Calculated properties

Within HISS, WSiO4 [I41md] is found to have a volume per atom of 9.3 Å3/atom.
Within r²SCANh, CaInFeF6 [P312, trigonal] is found to have a volume per atom of 17.6 Å3/atom.
InSnF5 [Immm, orthorhombic] (-1.5% biaxial strain in the (001) plane) was studied in AM05, where its volume per atom equals 20.2 Å3/atom.
Within CHGNet 0.3.0 (machine-learned potential), beta′-molybdic oxide (+2% biaxial strain in the (001) plane) is found to have a volume per atom of 14.9 Å3/atom. When unstrained MoO3 (P21/c) is measured, the volume is 13.18 Å³/atom (diffraction).
Mg2Zn3Te5 [R3m, rhombohedral] was studied in r²SCAN, where its volume per atom equals 30.6 Å3/atom.
Within HSE12s, PdCu4 [I4/m, tetragonal] is found to have a volume per atom of 12.8 Å3/atom. When PdCu4 (P42/m) is measured, the volume is 12.44 Å³/atom (diffraction).
Mo3WO12 [P1, triclinic] was studied in PET-MAD-S 1.6 (machine-learned potential), where its volume per atom equals 13.3 Å3/atom.
Within LDA, C54 RuAl2 (-1% biaxial strain in the (100) plane) is found to have a volume per atom of 13.2 Å3/atom.